Hf₂AlC MAX phase, (101̄0) face, 5.6 Å thick layer | r2SCAN+D3(BJ) | work function: 4.31 eV
Ti₂IrSi₂ in No. 127, (100) face, 12.2 Å thick layer | HISS | work function: 4.28 eV
CrAu₆In in No. 123, Cr-site Fe (FeCr), substitution level 1/4 | HSE06 hybrid DFT (remark: not the ground state; doubtful: the run may have ended in a false, metastable or unconverged electronic or spin state) | density of states within about 0.4 eV of the Fermi level: 0.301 states/eV per atom | spin polarisation near the Fermi level: 0.69 %
Bi₂Te₂Se in No. 11, (010) face, 8.7 Å thick layer | HSE06 hybrid DFT (remark: doubtful: the cells may differ in a second way, such as a distortion that only some of them made, so their differences needn't come from the stated change) | computed band gap: 1.14 eV [experiment: bulk Bi2Te2Se (kawazulite, rhombohedral tetradymite-type, R-3m): band gap = 0.3 eV (single crystal, 295 K, infrared reflectance with Kramers-Kronig analysis)]